Simulation summary

| Formula | Space group | System | Functional | Remark | Top optical phonon [cm⁻¹] | lab value |
|---|---|---|---|---|---|---|
| Pb4CdTe5 | R-3m | - | PET-OMAD-S (machine-learned potential) | without LO-TO splitting | 122 | - |
| Cu5In | C2/m | - | r2SCAN | without LO-TO splitting | 233 | - |
| Ta2FeCoCu4 | Cmmm | - | EAM (force field) | without LO-TO splitting | 280 | - |
| Zr2P2TeSe | Imm2 | - | r2SCAN | without LO-TO splitting | 308 | - |
| Mo4Pd | Fmmm | - | PBEsol | without LO-TO splitting | 265 | - |
| YScAl2N4 | P4/mmm | - | PBEsol | without LO-TO splitting | 674 | - |
| Hf2ZrSSe5 | Cm | - | HSE06+D3 | without LO-TO splitting | 299 | - |
| Ca6ZrSe8 | Fm-3m | under biaxial strain of -0.75% in the (001) plane | PBEsol | without LO-TO splitting | 265 | - |
| MgTiRhIn | F-43m | - | PET-OMat-S+D3(BJ) (machine-learned potential) | without LO-TO splitting | 313 | - |
| Sr2PtPd3 | R-3m | - | r2SCAN | without LO-TO splitting | 211 | - |
| PdCu2 | C2/m | - | r2SCAN | without LO-TO splitting | 243 | - |
| Mg2Cd5STe6 | R3m | under biaxial strain of -1.2% in the (0001) plane | HSE06 | without LO-TO splitting | 363 | - |
| Cd2TiSe2S2 | Fmm2 | constrained to the Cd2SnSe2S2 lattice | PBEsol | without LO-TO splitting | 411 | - |
| GaTe (gallium telluride) | R-3m | +1.5% [11-20] uniaxial strain, lateral dimensions fixed | r²SCAN+D3(BJ) | without LO-TO splitting | 288 | unstrained GaTe (C2/m): highest zone-centre phonon 284 cm⁻¹ (Raman scattering) |
| WHfZrO6 | P312 | - | PBEsol | doubtful: the cells may be in different spin or electronic states, so their differences needn't come from the stated change; without LO-TO splitting | 653 | - |
| GaGeTe (gallium germanium telluride) | C2/m | +2.25% [100] uniaxial strain, lateral dimensions fixed | r²SCAN+rVV10 | without LO-TO splitting | 293 | unstrained GaGeTe (alpha, trigonal layered, R-3m): highest zone-centre phonon 296 cm⁻¹ (300 K, Raman scattering) |
| YRu2GeAs | I4mm | - | HSE03 | without LO-TO splitting | 299 | - |
| Sr3InO | Pm-3m | under biaxial strain of +2% in the (001) plane | PBEsol | without LO-TO splitting | 269 | - |
| MgSiO3 (magnesium metasilicate) | Pmma | - | rev-vdW-DF2 | without LO-TO splitting | 1093 | MgSiO3 (R-3): highest zone-centre phonon 802 cm⁻¹ (powder, 293 K, Raman spectroscopy) |
| tetragonal lanthanum niobate | - | under biaxial strain of -0.8% in the (001) plane | PBEsol | without LO-TO splitting | 797 | unstrained LaNbO4 (monoclinic fergusonite, C2/c): highest zone-centre phonon 803.4 cm⁻¹ (powder, 300 K, Raman spectroscopy) |
| InAl4NAs4 | R3m | - | PBEsol | without LO-TO splitting | 689 | - |
| rhombohedral lanthanum gallate | - | - | r2SCAN | without LO-TO splitting | 719 | - |
| CsNaHgS2 | I-4m2 | - | LDA+U | without LO-TO splitting | 286 | - |
| SrLaO4 | Cm | (100) in-plane biaxial strain of +2.25%, no out-of-plane cell relaxation | r2SCAN | without LO-TO splitting | 1034 | - |
| RhCu2Al | F-43m | - | r2SCAN | without LO-TO splitting | 305 | - |
| CuAlBr4 | I-4 | on the lattice of CuAlCl4 | HSE06 | without LO-TO splitting | 403 | - |
| tetradymite-type Bi2Te2Se | R-3m | strained +3.6% in shear between [11-20] and [1-100] | HSE06+D3(BJ) | without LO-TO splitting | 162 | unstrained Bi2Te2Se (R-3m): highest zone-centre phonon 157.7 cm⁻¹ (8 K, Raman scattering) |
| B2 ruthenium aluminide | - | strained +3% in shear between [001] and [110] | HSE06 | without LO-TO splitting | 339 | - |
| CdNiC2O6 | R-3 | +2% biaxial strain in the (0001) plane | SevenNet-0 (machine-learned potential) | without LO-TO splitting | 1339 | - |
| TiAg2 | P6/mmm | - | BEEF-vdW | without LO-TO splitting | 177 | - |
| Co2PdPt5 | I4/mmm | +2.4% [001] uniaxial strain | r2SCAN | without LO-TO splitting | 230 | - |
| CdLa2SiO6 | R-3 | - | PBEsol | without LO-TO splitting | 713 | - |